DFT results

At the DFT (PBEsol) level, La2FeCoO6 (#12) shows a calculated density of 7.358 g/cm3, an average nearest-neighbor distance of 2.012 Å, an a of 7.622 Å, a lattice parameter b of 7.585 Å, a lattice constant c of 7.630 Å and a β (conventional cell) of 90.91 deg.
According to DFT (PBE), PdPtGeSi (#6) ((100)-plane biaxial strain: -4.5%) has a cell volume per atom of 15.4 Å^3/atom.
At the Stillinger-Weber (force field) level, HgTe (F-43m) (at 4 GPa) (remark: without LO-TO splitting) shows a maximum zone-center phonon frequency (no LO-TO splitting) of 185 cm^-1. Experimentally, HgTe (zinc blende, F-43m) has a highest zone-centre phonon of 116 cm⁻¹ (film, 1.5 K, resonant Raman scattering).
At the r2SCAN+D3(BJ) level, ordered Hf0.75Zr0.25Se2 (#10) shows a calculated band gap Eg of 0.74 eV.
According to LDA (VWN), AuBiCl4 (#65) (external pressure of 6 GPa) has a calculated Eg^dir of 0.984 eV.
According to DFT (PBE), BaSr2Hf3O9 (#164) has a calculated Eg^dir of 3.914 eV.
At the DFT-LDA level, NaBeSb (#194) shows a calculated band gap Eg of 0.99 eV.
At the PBEsol0 level, Y6ScInN8 (#12) ([001] axis strained uniaxially by +2.4%) shows a calculated band gap Eg of 1.99 eV.
At the Stillinger-Weber (force field) level, Cd5ZnS5Se (#156) (external pressure of 0.5 GPa) shows a cell volume per atom of 24.2 Å^3/atom.
According to GW (G₀W₀@PBEsol), AlB3N4 (#6) ([100] axis strained uniaxially by +2%) has a calculated band gap Eg of 4.32 eV.
According to WC, Hf3Ti2WN6 (#6) has a density of states within about 0.4 eV of the Fermi energy of 0.365 states/eV per atom.
At the HSE06@PBE level, BaCdAs2O7 (#2) ((001)-plane biaxial strain: +1.5%) shows a calculated band gap Eg of 4.31 eV.